Simulation summary

| Crystal | Space group | System | Theory | Remark | Result | experimental value |
|---|---|---|---|---|---|---|
| tungsten diselenide | R-3m | - | TASK | - | density of electronic states g(E) within roughly 0.2 eV on either side of the Fermi level 0.343 states/eV per atom | - |
| Sr2Ti2As2OF2 | I4/mmm | lattice fixed to that of Sr2Ti2Sb2OF2 | DFT-r2SCAN | - | density of electronic states g(E) within roughly 0.2 eV on either side of the Fermi level 0.404 states/eV per atom | - |
| Cr4Mg | I4/m | lattice fixed to that of Cr4Al | OFR2 | - | density of electronic states g(E) within roughly 0.2 eV on either side of the Fermi level 0.797 states/eV per atom | - |
| HfVO4 | C2/m | (001) in-plane biaxial strain of +1.6% | DFT-PBEsol | - | highest spin magnetic moment among all atomic sites 0.972 μ_B; E(ε) − E(0) 5.955 meV atom⁻¹; average of the two in-plane principal stresses (tension taken as positive) 4.852 GPa | - |
| C14H8Fe2N6O4S4 | P-1 | - | HSE06+D3 | - | longest Fe–X distance (X = first-shell neighbor) 1.763 Å | - |
| Pb7SnSe8 | Fm-3m | lattice fixed to that of Pb7SnS8 | SOGGA | - | theoretical bandgap 0.00 eV | - |
| MnFe8Pd3 | Pmmm | - | PBEsol+SOC | - | magnetic moment per atom 2.19 μB/atom | - |
| Nb3TiC2Ge2 | P3m1 | - | DFT-PBEsol | - | single-crystal elastic constant C33 281.1 GPa; single-crystal elastic constant C44 159.8 GPa; νH 0.294; polycrystalline longitudinal sound velocity 6.528 km s⁻¹; polycrystalline transverse sound velocity 3.523 km s⁻¹; Debye temperature (elastic) 488.2 K | - |
| magnesium aluminate spinel | Fd-3m | +1.5% [111] uniaxial strain | DFT-PBEsol | doubtful: the k-mesh, or the interpolation on it, may be too coarse | strong optical absorption onset E_onset at 10 μm⁻¹ 5.732 eV | - |
| PtCu5 | P4/mmm | - | DFT-HSE06 | - | density of electronic states g(E) within roughly 0.2 eV on either side of the Fermi level 0.258 states/eV per atom | - |
| scheelite-type CaMoO4 | I41/a | - | AM05 | - | electron band mass 2.59 mₑ | - |
| BaHfTa2O8 | P-3m1 | - | DD-r2SCANH | - | theoretical bandgap 7.55 eV | - |
| Zr6FeZn5 | Immm | - | PBEsol+DMFT | - | maximum PM-phase persistent d-shell moment 0.544 μ_B; maximum equal-time d-shell moment 1.803 μ_B; mass enhancement factor 1.196 | - |
| Cs2RbFeF6 | I4/m | FM spin arrangement | DFT-PBEsol | - | a-axis length 6.472 Å; unit-cell edge length c 9.225 Å; crystal density 4.479 g/cm3; mean NN distance 2.247 Å | - |
| theta-Al2Cu | I4/mcm | -2.25% [100] uniaxial strain | OFR2 | - | density of electronic states g(E) within roughly 0.2 eV on either side of the Fermi level 0.336 states/eV per atom | - |
| NbNi2Si | Fm-3m | - | DFT-r2SCAN | - | crystal density 7.868 g/cm3; mean NN distance 2.537 Å; a-axis length 5.860 Å; mean bond length between the Ni site and its 8 nearest neighbours 2.537 Å | - |
| half-Heusler TiPtSn | F-43m | - | DFT-PBEsol | - | arithmetic mean of the Voigt and Reuss shear moduli 60.74 GPa; aggregate Young's modulus Y (VRH) 160.8 GPa; single-crystal elastic constant C11 217.1 GPa; single-crystal elastic constant C12 118.9 GPa; single-crystal elastic constant C44 70.04 GPa | - |
| WPd2Pt | I4/mmm | (001) in-plane biaxial strain of +3% | MACE-MPA-0 (machine-learned potential) | - | E(ε) − E(0) 25.32 meV atom⁻¹; average of the two in-plane principal stresses (tension taken as positive) 7.969 GPa | - |
| ZrCoNi | Cmcm | lattice fixed to that of TaCoNi | DFT-r2SCAN | - | mean NN distance 2.410 Å; mean bond length between the Zr site and its 15 nearest neighbours 2.809 Å | - |
| Fe3B2 | P4/mbm | - | DFT-r2SCAN | - | magnetic moment per atom 1.37 μB/atom | - |
| Sr4Pd8Bi3Sb | Fmm2 | (010) in-plane biaxial strain of -3% | DFT-HSE06 | - | density of electronic states g(E) within roughly 0.4 eV on either side of the Fermi level 0.339 states/eV per atom; E(ε) − E(0) 14.57 meV atom⁻¹; average of the two in-plane principal stresses (tension taken as positive) -3.119 GPa | - |
| UCoSb | F-43m | - | MACE-MPA-0 (machine-learned potential) | - | arithmetic mean of the Voigt and Reuss shear moduli 60.48 GPa; aggregate Young's modulus Y (VRH) 154.9 GPa; single-crystal elastic constant C11 232.1 GPa; single-crystal elastic constant C12 60.61 GPa; single-crystal elastic constant C44 47.73 GPa; νH 0.281 | - |
| HfOCl2 | R3m | at 0.5 GPa | HSE06+D3 | - | theoretical bandgap 4.27 eV | - |
| HfFe2Sn3 | Cmmm | - | DFT-r2SCAN | - | V/N 19.5 Å3/atom | - |
| MgZnSe2 | I-42d | - | SevenNet-0 (machine-learned potential) | - | V/N 25.3 Å3/atom | - |
| C5H8Cl8Nb2O5 | P21/c | - | PET-OMat-S+D3(BJ) (machine-learned potential) | - | V/N 16.2 Å3/atom | volume = 15.98 Å³/atom (173 K, diffraction) |
| Ca4Sn2S3O5 | Pm | (001) in-plane biaxial strain of -1% | WC | - | electron band mass 0.32 mₑ | - |
| PtAl3 | P63/mmc | - | DFT-r2SCAN | - | V/N 15.7 Å3/atom | - |
| Ni9ZnBi2 | P4/mmm | lattice fixed to that of Ni9ZnSb2 | DFT-r2SCAN | - | density of electronic states g(E) within roughly 0.4 eV on either side of the Fermi level 0.568 states/eV per atom; electron spin polarization in an energy window around EF -18.86 %; arithmetic mean of the Voigt and Reuss shear moduli 83.97 GPa; aggregate Young's modulus Y (VRH) 223.2 GPa; single-crystal elastic constant C11 315.5 GPa; single-crystal elastic constant C12 165.3 GPa | - |
| V6WFe | Amm2 | (001) in-plane biaxial strain of +0.5% | r2SCAN+rVV10 | - | density of electronic states g(E) within roughly 0.2 eV on either side of the Fermi level 1.038 states/eV per atom; E(ε) − E(0) 0.385 meV atom⁻¹; average of the two in-plane principal stresses (tension taken as positive) 1.264 GPa | - |
| Ge4SiC3 | Pmm2 | - | rev-vdW-DF2 | doubtful: the gap is so narrow that the bands may be inverted | hole effective mass mh* harmonically averaged over directions 0.243 mₑ | - |
| TiAl8 | I4/mmm | - | HISS+SOC | - | theoretical bandgap 0.00 eV | - |